Simulation summary

Q: What does r²SCAN give for Sr6SnSiNF (space group F-43m)?
A: The ν_VRH is 0.178, the polycrystalline longitudinal sound velocity is 4.565 km s⁻¹, the transverse elastic wave velocity in the polycrystal is 2.857 km s⁻¹ and the Debye temperature derived from elastic moduli is 310.4 K.

Q: What does CHGNet 0.3.0 (machine-learned potential) give for double perovskite Sr2CuWO6 (+1.5% biaxial strain parallel to (100))?
A: The V/N is 13.2 Å³/atom.
Experimentally, unstrained Sr2CuWO6 (I4/m) has a volume of 12.32 Å³/atom (diffraction).

Q: What does r2SCAN+rVV10 give for HgI2 (space group Cmc21)?
A: The computed direct gap Eg,dir is 2.392 eV.
When HgI2 (tetragonal, P42/nmc) is measured, the band gap is 2.13 eV (300 K, direct).

Task: estimate the DFT-LDA result for CoAl2 (space group No. 225).
Answer: bulk modulus 133 GPa

Task: estimate the HSE result for elpasolite Cs2KCrF6.
Answer: net magnetic moment μ 0.30 μB per atom

Q: What does r²SCAN give for IrCo2NiGa4 (space group No. 166)?
A: The lattice constant a is 4.133 Å, the unit cell dimension c is 20.27 Å, the ρ is 10.76 g/cc and the average nearest-neighbor distance ⟨dNN⟩ is 2.476 Å.

Task: estimate the r²SCAN result for CaPb2Te3 (space group No. 71).
Answer: E_f -0.97 eV per atom

Task: estimate the r²SCAN result for B2 IrAl (space group No. 221) (+0.75% biaxial strain parallel to (111)) (remark: doubtful).
Answer: electronic DOS in a window of about ±0.2 eV centered on the Fermi energy 0.267 states/eV per atom and mean carrier speed at the Fermi energy 4.509 10⁵ m/s

Task: estimate the r²SCAN result for SrLaZn2Si2 (space group No. 164) (+2.25% biaxial strain parallel to (0001)).
Answer: electronic DOS in a window of about ±0.2 eV centered on the Fermi energy 0.374 states/eV per atom, elastic strain energy 11.24 meV/atom and average in-plane stress (σxx + σyy)/2 (tensile > 0) 3.381 GPa

Task: estimate the GGA-PBEsol result for Hf2MoCd (space group P4/mmm).
Answer: stiffness matrix element C13 98.54 GPa, stiffness matrix element C33 140.1 GPa, stiffness matrix element C44 54.07 GPa, ν_VRH 0.323, polycrystalline longitudinal sound velocity 4.000 km s⁻¹ and transverse elastic wave velocity in the polycrystal 2.044 km s⁻¹

Q: What does GGA-PBEsol give for NaLiZnS2 (space group No. 156) (using the NaLiZnSe2 cell parameters)?
A: The average electron effective mass is 0.19 m0.

Task: estimate the PET-OMAD-S (machine-learned potential) result for Rb2SrCdAs2 (space group P-4m2).
Answer: min. optical phonon freq. at Γ (imag. as negative) 55.16 cm-1

Q: What does DFT-LDA give for TaZr4W5 (space group No. 123) (remark: doubtful: it includes the strain energy of another functional's geometry)?
A: The E_f is 0.17 eV per atom.

Task: estimate the vdW-DF result for CaBiAsO6 (space group No. 149).
Answer: mh* (harmonic average over directions) 3.856 m0

Q: What does r²SCAN give for Ba4Zn2PNAs2 (space group Pm) (-1% biaxial strain in the (001) plane) (remark: doubtful)?
A: The mh* (harmonic average over directions) is 0.328 m0.

Q: What does HSE give for In3Ga2P4As (space group No. 119) (remark: doubtful: it includes the strain energy of another functional's geometry)?
A: The E_f is -0.37 eV per atom.

Task: estimate the PET-OMat-S (machine-learned potential) result for HfTiIr4Zn2 (space group No. 119).
Answer: V/N 15.1 Å³/atom

Task: estimate the r²SCAN result for Ta3WTi2C6 (space group No. 164) (+1% [11-20] uniaxial strain).
Answer: electronic DOS in a window of about ±0.4 eV centered on the Fermi energy 0.319 states/eV per atom, elastic strain energy 1.680 meV/atom and uniaxial normal stress (compression negative) 4.918 GPa

Q: What does r²SCAN give for Fe3Sn (space group No. 194)?
A: The V/N is 14.2 Å³/atom.
Measurements on Fe3Sn (P63/mmc) find a volume of 13.98 Å³/atom (diffraction).

Task: estimate the SevenNet-0+D3(BJ) (machine-learned potential) result for InSb3S2Te4 (space group Pm) (-2% biaxial strain in the (001) plane).
Answer: elastic strain energy 3.234 meV/atom and average in-plane stress (σxx + σyy)/2 (tensile > 0) -0.870 GPa

Task: estimate the HSE06+D3(BJ) result for C22H12Se4 (space group P-1) (on the lattice of C22H12S4) (remark: doubtful: the cell isn't fully relaxed).
Answer: computed band gap Eg 2.07 eV

Task: estimate the GGA-PBEsol result for Co2NiAl (space group No. 225) (-1.6% [111] uniaxial strain).
Answer: atomic orbital magnetic moment (most magnetic element) 0.032 μ_B, elastic strain energy 3.799 meV/atom and uniaxial normal stress (compression negative) -6.840 GPa

Q: What does PET-OMat-S (machine-learned potential) give for Sr2Mg2ZnCu3Si4 (space group No. 8)?
A: The E_f is -0.28 eV per atom.

Task: estimate the GGA-PBEsol result for RbBaHgBi (space group F-43m).
Answer: V/N 37.0 Å³/atom